Computed values

compound  symmetry  system  functional  remark  result  experiment
Ba2TiRuO6  #225  -  AM05  doubtful: the cells may be in different spin or electronic states, so their differences needn't come from the stated change  density of states within about 0.2 eV of the Fermi level 0.649 states/eV per atom  -
ordered Ti0.75Zr0.25N  #12  -  DFT (PBEsol)  -  density of states within about 0.2 eV of the Fermi level 0.403 states/eV per atom  -
D022 Mn3Ga  -  -  DFT (PBE)  -  density of states within about 0.2 eV of the Fermi level 0.788 states/eV per atom; mean Fermi velocity 2.893 10⁵ m/s; spin polarisation near the Fermi level -53.56 %; largest spin moment on one atom 2.835 μB  ordered moment = 2 μB (powder, for Mn, neutron diffraction)
rock-salt ScN  #225  uniaxially strained by -1.2% along [110]  TPSS  -  density of states within about 0.2 eV of the Fermi level 0.020 states/eV per atom  -
WMoCo3Ru3  #187  external pressure of 20 GPa  LAK  -  density of states within about 0.2 eV of the Fermi level 0.567 states/eV per atom  -
NbRuCo2  #123  -  DFT (PBEsol)  -  density of states within about 0.2 eV of the Fermi level 1.024 states/eV per atom; mean Fermi velocity 3.300 10⁵ m/s; Drude plasma energy (mean over directions) 5.418 eV; Drude plasma energy (in the basal plane) 5.183 eV; Drude plasma energy (along c) 5.858 eV; resistivity times mean free path, ρλ (mean over directions) 6.378 10⁻¹⁶ Ω m²  -
HfTiSi4  Amm2  -  DFT (PBE)  -  density of states within about 0.2 eV of the Fermi level 0.221 states/eV per atom  -
CoPt2Si6  #71  -  DFT (PBE)  -  density of states within about 0.2 eV of the Fermi level 0.164 states/eV per atom  -